## beta-O7Si2Yb2
r²SCAN results
bulk elastic modulus: 156 GPa
measured: bulk modulus 141 GPa